First-principles data

RbHgAs (P63/mmc) / r²SCAN+rVV10 / elastic shear modulus 19 GPa / Young's modulus of elasticity 47 GPa
K6Li2MnW6O24·12H2O (R-3m, #166) / r²SCAN+U+rVV10 / B0 41 GPa
SrMgF4 (C2/c) / DFT (r2SCAN) / elastic shear modulus 36 GPa / Young's modulus of elasticity 93 GPa
Na2AlBO4 (I-4) / hybrid DFT (HSE06) / calculated band-gap energy 6.5 eV
BaRh2Cu (R-3m, #166) / DFT (r2SCAN) / total magnetic moment per atom 0.0 μ_B/atom
BaFe2H6 (P6/mmm, #191) / DFT (r2SCAN) (remark: the magnetic order is undecided) / maximum local magnetic moment 2.25 μ_B / magnetization 0.00 T / modulus of the electron spin polarization P(EF) 0.00 % / FM stabilisation energy against the most favourable competing order -1 meV per magnetic atom
BaHf(PO4)2 (P-3m1) / DFT (r2SCAN) / B0 73 GPa
chalcopyrite CdSiAs2 / DFT (r2SCAN) / energy of the decomposition reaction yielding solid As 0.38 eV per As atom / first-step mass loss due to As release 34.4 %
(031) Mn2Pd5Sn surface (Pbam, #55) / DFT (r2SCAN) / surface energy σ 1.4 J m-2
MgSnO3 (Pm-3m, #221) / AFQMC on cohesion (against r²SCAN) / AFQMC correction to the cohesive energy -0.01 eV per atom
BaSn3 (I4/mmm, #139) / DFT (r2SCAN) / total magnetic moment per atom 0.0 μ_B/atom
Ce4Mn4O11 (Pm, #6) / a test of r²SCAN+U's magnetic order (no splitting calculated) (remark: not an altermagnet) / HSE06-calculated average altermagnetic (AM) splitting of opposite-spin bands 0.000 eV
Hf2MoO6 (P-1, #2) / hybrid DFT (HSE06) / calculated lowest direct bandgap 1.96 eV / density ρ 9.12 g/cm3
K2Sn2Se5 (C2/c, #15) / r²SCAN+rVV10 / heat of formation -0.9 eV per atom
Rb2TeSe4 (C2/m, #12) / r²SCAN+rVV10 / energy cost of selenium loss to the elemental solid 0.14 eV per Se atom
MnP-type FeAs (Pnma, #62), double counting: fixed, kelvin: 600 / r²SCAN+DMFT at 600 K with a fixed double counting, paramagnetic / charge gap of the paramagnetic DMFT solution 0.0 eV / largest long-time local moment (z component, paramagnetic DMFT) 0.60 μ_B / maximum root-mean-square z component of the instantaneous local moment in DMFT 1.80 μ_B [experiment: FeAs (Pnma): band gap = 0 eV (metallic, no gap)]